[DFT-PBE] beta-trisilicon tetranitride: cell volume per atom = 10.6 Å^3/atom [expt.: volume = 10.39 Å³/atom (150 K, diffraction)]